Pb4SnSe4Te (R3m, #160), under biaxial strain of -0.75% in the (0001) plane | rev-vdW-DF2 | a-axis length 4.358 angstrom | cell length c 54.19 angstrom | volumetric mass density 7.775 g/cm³ | average nearest-neighbor distance 3.073 angstrom | smallest first-neighbour distance of lead 3.074 angstrom | longest Pb bond length in the first coordination shell 3.224 angstrom
Co (Im-3m) | r²SCAN | mean atomic volume 11.0 Å3/atom; vs experimental value: Co (Fm-3m): volume 11.13 Å³/atom (291 K, diffraction)